Calculated properties

Mg3ZnSi2O8 (P-3m1), In substituting for Si, 1 in 6 by DFT (r2SCAN) -> a-axis length 5.934 Å, unit-cell parameter c 4.885 Å, mean dopant–neighbour distance over the 4 closest atoms 2.040 Å, atomic volume change ΔΩ/Ω0 2.360 %
K2TiSnO6 (P4mm), As substituting for Sn, 1 in 4 by hybrid DFT (HSE06) (remark: doubtful: the cell isn't fully relaxed) -> substitutional energy -1.72 eV
HfH2Se2 (P-1, #2), neutral Se monovacancy (V_Se), supercell size: 35 atoms by hybrid DFT (HSE06) (remark: doubtful) -> calculated maximum bandgap in the neighbourhood of the Fermi energy 1.894 eV, total spin moment per cell 0.500 μ_B, largest local magnetic moment (spin contribution) 0.052 μ_B
ZnLa3N (R-3c, #167), (11-20)-oriented surface, thickness t = 7.0 Å by DFT (PBEsol) -> γ_surf 0.93 J/m2
InCuBa3 (C2/m, #12), (110)-oriented surface, thickness t = 8.4 Å by hybrid DFT (HSE06) (remark: doubtful: it includes the strain energy of another functional's geometry) -> γ_surf 0.31 J/m2
CuRh3 (I4/mmm, #139), (100)-oriented surface, thickness t = 7.5 Å by HSE03 -> density of states within about 0.2 eV of the Fermi energy 1.011 states/eV per atom
rock-salt InSe (Fm-3m), Sr substituting for In, 1 in 16 by DFT (PBEsol) -> substitutional energy -2.60 eV
pyrite-type PdN2, Hf-for-Pd substitution (Hf_Pd), substitution level 1/8 by DFT (r2SCAN) (remark: doubtful) -> atomic volume change ΔΩ/Ω0 -4.738 %
Mg2C3 (C2/m, #12) by hybrid DFT (HSE06) -> a-axis length 4.783 Å, lattice parameter b 4.666 Å, unit-cell parameter c 5.008 Å [measured: a = 4.831, b = 4.7 Å (synchrotron powder X-ray diffraction, on the paper's own axes)]
UAsTe (P4/nmm) by DFT-LDA -> calculated E_gap 0.00 eV [measured: UAsTe (UGeTe type, I4/mmm): band gap = 0 eV (metallic, no gap)]
FeSbSe (P21/c, #14), (100)-oriented surface, thickness t = 11.3 Å by DFT-LDA -> work function φ 4.78 eV
NbSc2LiO6 (R3, #146), neutral Sc monovacancy (V_Sc) (site 2 of 2), supercell size: 40 atoms by hybrid DFT (HSE06) -> average outward relaxation of the first-neighbor shell around the defect 0.196 Å, maximum host-atom displacement 0.747 Å